Q: What does PBEsol give for the Al4N3P(11-20) surface [P3m1, trigonal] (4.9 Å film)?
A: The ionization potential is 5.11 eV.

Experiment gives Cu (fcc, Fm-3m) a mean surface energy of 1.75 J/m².
Task: estimate the MACE-MPA-0 (machine-learned potential) result for the 4H-copper(10-10) surface [P63/mmc, hexagonal] (6.7 Å film).
Answer: surface energy 1.29 J/m2

Experimentally, Mg2Si (Fm-3m) has a smallest direct gap of 2.17 eV (roughly, at 77 K, by reflectivity).
Task: estimate the HSE06@PBE result for dimagnesium silicide [Fm-3m, cubic].
Answer: calculated smallest direct gap 2.603 eV

Q: What does LDA give for CdP2S6Zn [C2, monoclinic]?
A: The calculated band gap is 1.79 eV.

Task: estimate the mBJ result for a substitutional Ge impurity at the Al site (GeAl) in AlMg2NbO6 [R3, rhombohedral] (1 in 4).
Answer: calculated widest gap near the Fermi level 4.209 eV and calculated gap between filled and empty levels 0.361 eV

Q: What does LDA give for the CoPtSi4(11-20) surface [R-3m, rhombohedral] (7.8 Å film)?
A: The density of states within about 0.2 eV of the Fermi level is 0.423 states/eV per atom.

Task: estimate the HSE06@PBE result for the Ga2InN3(100) surface [Cmc21, orthorhombic] (9.9 Å film).
Answer: calculated band gap 2.32 eV

Q: What does PBE give for the GeSiW(001) surface [Cmcm, orthorhombic] (11.6 Å film)?
A: The surface energy is 1.90 J/m2.

Task: estimate the PBE result for a neutral Cd-site vacancy (VCd) in a sheet of cadmium dichloride (36-atom cell).
Answer: work function 8.02 eV

Task: estimate the SevenNet-0 (machine-learned potential) result for a neutral N-site vacancy (VN) in WC-type niobium(III) nitride [P-6m2, hexagonal] (36-atom cell, Nb-rich).
Answer: formation energy 1.22 eV

Task: estimate the AM05 result for a neutral Zr antisite on the Si site (ZrSi) (site 2 of 2) in Ge2N8Si2SnZr [Pm, monoclinic] (28-atom cell, from the pure elements) (remark: doubtful: it includes the strain energy of another functional's geometry).
Answer: formation energy 0.14 eV

Q: What does PBEsol+D3(BJ) give for a neutral P-site vacancy (VP) (next to 2 B) in Al5B2P7 [Cm, monoclinic] (28-atom cell) (remark: doubtful)?
A: The net spin moment of the cell is 0.380 μB and the largest spin moment on one atom is 0.102 μB.

Task: estimate the PBE result for HfNb2CN2 [Immm] (remark: doubtful: it includes the strain energy of another functional's geometry).
Answer: formation energy -1.18 eV/atom

Task: estimate the LDA result for the AgCuZr4(100) surface [C2/m, monoclinic] (22.7 Å film) (remark: doubtful: it includes the strain energy of another functional's geometry).
Answer: surface energy 2.43 J/m2

Q: What does PBEsol give for CoNi2S2Sn2 [C2/m, monoclinic]?
A: The magnetic moment is 0.13 μB/atom.

Task: estimate the GLLB-SC result for a sheet of Mo2SSeTe2.
Answer: electron effective mass 0.64 m_e

Task: estimate the PBE result for the CoFeMn(100) surface [Fmm2, orthorhombic] (6.8 Å film).
Answer: surface energy 2.54 J/m2

Task: estimate the SevenNet-0 (machine-learned potential) result for the ε-Au3In(100) surface (9.4 Å film).
Answer: surface energy 0.35 J/m2

Task: estimate the PBE result for AgCuO [Cmme, orthorhombic].
Answer: volume 15.8 Å³/atom

Experiment gives NaNbO3 (Pbcm) a band gap of 3.48 eV.
Q: What does rSCAN give for NaNbO3 [R3c]?
A: The calculated band gap is 3.10 eV.

Task: estimate the r2SCAN result for a sheet of Ga4Se3S.
Answer: calculated widest gap near the Fermi level 2.479 eV and calculated gap between filled and empty levels 2.479 eV

Q: What does MACE-MPA-0 (machine-learned potential) give for a neutral Al-on-Mg antisite in MgAl2 [P-3m1] (27-atom cell, Al-rich)?
A: The formation energy is 0.02 eV.

Q: What does PBEsol give for AgW3 [Pm-3m, cubic]?
A: The lattice constant a is 3.969 Å.

Q: What does PBE+D3 give for In3GaTeSe3 [Cm] (remark: doubtful: the gap is so narrow that the bands may be inverted)?
A: The electron effective mass is 0.07 m_e.